First-principles data

Q: What does r2SCAN meta-GGA give for a (100)-oriented tetragonal TiZrPbSrO$_{6}$ surface (I$\bar{4}$, no. 82) (11.4 Å film)?
A: The conduction band minimum below the vacuum level is 3.15 eV.

Task: estimate the PBE+D3(BJ) result for monoclinic Sb2SSeTe (Pm).
Answer: average layer-to-layer distance 9.556 angstrom

Q: What does MS2 give for Hf3TaC4 (P-43m) (remark: doubtful: it includes the strain energy of another functional's geometry)?
A: The ΔH$_{mix}$ relative to HfC (F$\bar{4}$3m) and TaC (F$\bar{4}$3m) is -26.44 meV per atom.

Q: What does PBE+D3(BJ) give for an ultrathin sheet of 2H-tantalum disulfide (P6$_{3}$/mmc, no. 194) (3 layers)?
A: The average nearest-neighbor distance ⟨d$_{NN}$⟩ is 2.470 angstrom, the separation of the outermost nuclei along the surface normal is 15.19 angstrom and the average layer-to-layer distance is 6.023 angstrom.

Q: What does DFT (PBE) give for the (11-20) surface of Y2Sc2Si3 (P-6m2) (9.4 Å film) (remark: doubtful: it includes the strain energy of another functional's geometry)?
A: The surface energy γ is 1.08 J/m^2.

Task: estimate the DFT (PBE) result for a (010)-oriented monoclinic YKC$_{4}$ surface (C2/m, no. 12) (5.8 Å film).
Answer: average nearest-neighbor distance ⟨d$_{NN}$⟩ 1.743 angstrom, separation of the film's two opposite outermost atomic planes 4.903 angstrom and shortest nearest-neighbor distance 1.264 angstrom

Task: estimate the SevenNet-0 (machine-learned potential) result for rhombohedral InTiO$_{3}$ (R3c, no. 161).
Answer: modulus of rigidity (Hill average) 49.49 GPa, E$_{Hill}$ 131.4 GPa and frequency of the highest optical mode at Γ in the computed cell 521.5 cm⁻¹

Q: What does PBEsol+D3 give for triclinic Al$_{2}$Ga$_{4}$AsP$_{5}$ (P1, no. 1)?
A: The calculated electronic band gap is 1.44 eV.

Q: What does DFT (PBEsol) give for a (100)-oriented tetragonal hafnium oxide surface (7.1 Å film)?
A: The IP is 5.89 eV.

In the lab, NaI (Fm-3m) shows an electron affinity of 1.5 eV.
Task: estimate the DFT (PBEsol) result for a (110)-oriented rock-salt sodium iodide surface (6.8 Å film).
Answer: conduction band minimum below the vacuum level 2.44 eV

Q: What does DFT (PBEsol) give for the point defect $\mathrm{Sn_{Al}}$ in hexagonal ZnAl (P$\bar{6}$m2, no. 187) (1 in 18)?
A: The substitution energy E$_{sub}$ is 0.64 eV.

Q: What does GFN1-xTB (tight binding) give for the point defect $\mathrm{In_{Si}}$ (site 2 of 5) in monoclinic Si$_{5}$C$_{2}$Ge$_{3}$ (Cm, no. 8) (1 in 15)?
A: The average DOS within approximately ±0.4 eV of the Fermi level is 0.166 states/eV per atom.

Q: What does r2SCAN+D3(BJ) give for an ultrathin sheet of alpha-platinum dioxide (P$\bar{3}$m1, no. 164) (2 layers)?
A: The IP is 7.27 eV.

Q: What does PW91 give for the (110) surface of C49 HfSi2 (Cmcm) (10.7 Å film)?
A: The average DOS within approximately ±0.2 eV of the Fermi level is 0.350 states/eV per atom.

Q: What does r2SCAN meta-GGA give for a (11$\bar{2}$0)-oriented trigonal AlInP$_{2}$ surface (P3m1, no. 156) (14.0 Å film)?
A: The IP is 5.53 eV.

Task: estimate the HSE06 hybrid DFT result for a (010)-oriented orthorhombic YLu$_{2}$N$_{3}$ surface (Immm, no. 71) (7.2 Å film).
Answer: IP 3.66 eV

Q: What does HSE06@PBE give for a (010)-oriented monoclinic GaInPAs surface (Cm, no. 8) (4.1 Å film)?
A: The calculated electronic band gap is 2.29 eV.

Task: estimate the DFT (PBE) result for the point defect $\mathrm{Zn_{Au}}$ in rhombohedral Au$_{3}$K$_{3}$Sb$_{2}$ (R$\bar{3}$m, no. 166) (1 in 12).
Answer: calculated widest gap in the density of states around E$_{F}$ 0.956 eV and calculated HOMO-LUMO gap 0.000 eV

Q: What does DFT (PBE) give for the (100) surface of Cd2ZnTe3 (Imm2) (8.9 Å film) (remark: doubtful: it includes the strain energy of another functional's geometry)?
A: The surface energy γ is 0.27 J/m^2.

Q: What does DFT (PBEsol) give for a (100)-oriented MnP-type tungsten phosphide surface (Pnma, no. 62) (11.4 Å film)?
A: The average DOS within approximately ±0.2 eV of the Fermi level is 0.469 states/eV per atom.

Measurements on SiSe2 (Ibam) find a formation enthalpy of -180 kJ/mol (298 K, thermochemical tables).
Task: estimate the SevenNet-l3i5+D3(BJ) (machine-learned potential) result for tetragonal silicon diselenide (SiSe$_{2}$) (I$\bar{4}$2d, no. 122).
Answer: formation energy -0.42 eV/atom

Q: What does SevenNet-0 (machine-learned potential) give for the neutral point defect $\mathrm{V_{Re}}$ (site 3 of 4) in monoclinic Fe$_{2}$Re$_{2}$HfMg (Pm, no. 6) (36-atom cell, from the pure elements)?
A: The defect formation enthalpy ΔH$_{f}$ is 1.81 eV.

Q: What does DFT (PBEsol) give for Sb substituting for Te (site 2 of 3) in Pb6SeTe5 (P-1) (1 in 10)?
A: The calculated widest gap in the density of states around E$_{F}$ is 0.488 eV and the calculated HOMO-LUMO gap is 0.000 eV.

Q: What does DFT-LDA give for an ultrathin sheet of trigonal lead bromide (PbBr$_{2}$) (P3m1, no. 156) (1 layer)?
A: The conduction band minimum below the vacuum level is 4.64 eV.